| formula | space group | system | experiment | method | remark | result |
|---|---|---|---|---|---|---|
| Li3N | P6/mmm | +3% biaxial strain in the (10-10) plane, other dimensions held | unstrained Li3N (hexagonal alpha-Li3N, P6/mmm): band gap = 2.18 eV (single crystal, optical measurement) | PBE0 | - | calculated band gap 2.48 eV |
| SnGaScMgN4 | #6 | - | - | DFT (PBE) | - | volume 13.8 Å³/atom |
| Sb4S3SeTe2 | - | sheet | - | HSE06@PBE | - | calculated smallest direct gap 1.420 eV |
| In2AsSb | #99 | space group Pmm2 prior to optimization | - | PBE+rVV10L | - | volume 26.2 Å³/atom |
| Ti3SrBa2O9 | #25 | uniaxial strain ∥ [100]: +1% | - | r2SCAN meta-GGA | - | longest distance from Ba to its first shell of neighbours 2.884 Å; mean transverse strain -0.327 % |
| CuSiP2 | #122 | biaxial ε∥ = +2.4%, (001) plane | - | DFT (PBE) | - | calculated band gap 0.00 eV |
| wurtzite AlN | P63mc | -1.5% biaxial strain in the (0001) plane | AlN (F-43m): highest zone-centre phonon = 646 cm⁻¹ (film, infrared spectroscopic ellipsometry) | r2SCAN+rVV10 | without LO-TO splitting | top optical phonon 760 cm-1 |
| Bi3Sb3SeS2Te6 | - | freestanding sheet, in-plane εxx = εyy = -0.8% | - | HSE06@PBE | - | calculated smallest direct gap 1.385 eV |